Simulation summary

| formula | symmetry | case | theory | remark | result | experimental value |
|---|---|---|---|---|---|---|
| Cs2Pb2Cl3Br3 | Pmm2 | - | PET-MAD-S 1.6+D3(BJ) (machine-learned potential) | - | average volume per atom 38.6 Å³ per atom | - |
| Ta5Pt3Si8 | Pm | +0.75% biaxial strain in the (001) plane | DFT-r2SCAN | - | cell length a 6.649 Å; cell length b 3.561 Å; c 10.29 Å; density ρ 11.72 g/cm^3; mean nearest-neighbour distance 2.481 Å; distance from silicon to the closest atom in its first coordination shell 2.350 Å | - |
| zinc-blende CdTe | F-43m | - | DFT-PBEsol | - | average volume per atom 34.4 Å³ per atom | volume 34.01 Å³/atom (diffraction) |
| SSeTe2Zn4 | P4/mmm | - | SevenNet-l3i5 (machine-learned potential) | - | lowest zone-center optical phonon frequency (negative if imaginary) -117.1 cm⁻¹ | - |
| Sr2ZrNbO6 | P4/mmm | - | SevenNet-l3i5 (machine-learned potential) | - | average volume per atom 14.2 Å³ per atom | - |
| wurtzite BP | - | - | PBE+D3(BJ) | - | average volume per atom 11.4 Å³ per atom | BP (F-43m): volume 11.68 Å³/atom (diffraction) |
| C14 Mn2Nb | - | ferromagnetic configuration | DFT-PBE | - | DOS near E_F (about ±0.4 eV) 1.468 states/eV per atom; spin polarisation in the vicinity of the Fermi level 0.35 %; highest spin magnetic moment among all atomic sites 0.488 μ_B | - |
| NiAs-type PtSb | P63/mmc | +2% biaxial strain in the (11-20) plane, other dimensions held | LDA (VWN) | - | DOS near E_F (about ±0.2 eV) 0.515 states/eV per atom | - |
| 4H-CSi | - | (11-20) in-plane biaxial strain of +0.8% | PBE+rVV10L | - | CBM effective mass 0.35 m0 | unstrained CSi (4H, P63mc): electron mass 0.36 m_e (conductivity) |
| CW | P6_3mc | - | DFT-r2SCAN | - | DOS near E_F (about ±0.2 eV) 0.229 states/eV per atom; mean carrier speed at the Fermi energy 3.523 10⁵ m/s | - |
| AlMo | Cmmm | under uniaxial strain of +1.5% in the [100] direction | DFT (LDA) | doubtful | mean carrier speed at the Fermi energy 5.987 10⁵ m/s | - |
| CHf3N5Nb3 | P3m1 | - | PET-OMat-S (machine-learned potential) | - | average volume per atom 11.5 Å³ per atom | - |
| AsPTa2 | Imm2 | under uniaxial strain of +3% in the [010] direction | DFT-r2SCAN | doubtful: the average over energy may be far from the value at the Fermi level itself, and can even change the other way | DOS near E_F (about ±0.2 eV) 0.126 states/eV per atom | - |
| AlN3Zr4 | P6_3/mmc | - | PET-OMat-S (machine-learned potential) | - | E_form -1.48 eV atom⁻¹ | - |
| Li2Mn3O8Zr | Cc | - | DFT-r2SCAN | - | highest spin magnetic moment among all atomic sites 3.710 μ_B | - |
| Ni4Si3Sn | R3 | - | RPBE | - | E_form -0.21 eV atom⁻¹ | - |
| AuLa | Cmcm | at 2 GPa | DFT-PBEsol | - | DOS near E_F (about ±0.2 eV) 0.706 states/eV per atom; mean carrier speed at the Fermi energy 4.479 10⁵ m/s | - |
| Cu2Se | Pn-3m | - | DFT-PBEsol | doubtful | CBM effective mass 0.35 m0 | - |
| O13Pb4Sb2Zr2 | Imm2 | at 3 GPa | DFT-r2SCAN | - | average volume per atom 14.3 Å³ per atom | - |
| AlBMo MAB phase | - | at 10 GPa | DFT-r2SCAN | - | average volume per atom 11.1 Å³ per atom | AlBMo (Cmcm) at ambient pressure: volume 11.61 Å³/atom (diffraction) |
| Ga3AlN2P2 | Cmm2 | - | PET-MAD-S 1.6 (machine-learned potential) | - | average volume per atom 15.3 Å³ per atom | - |
| Ho3N4Sc | Pm-3m | - | SevenNet-l3i5 (machine-learned potential) | not the ground state | average volume per atom 13.9 Å³ per atom | - |
| Ir2Mo3Pt2W | Pmm2 | - | DFT-PBEsol | - | longest Mo bond length in the first coordination shell 2.803 Å | - |
| Li2KInF6 | Fm-3m | - | PET-MAD-S 1.6 (machine-learned potential) | - | lowest zone-center optical phonon frequency (negative if imaginary) -267.3 cm⁻¹ | - |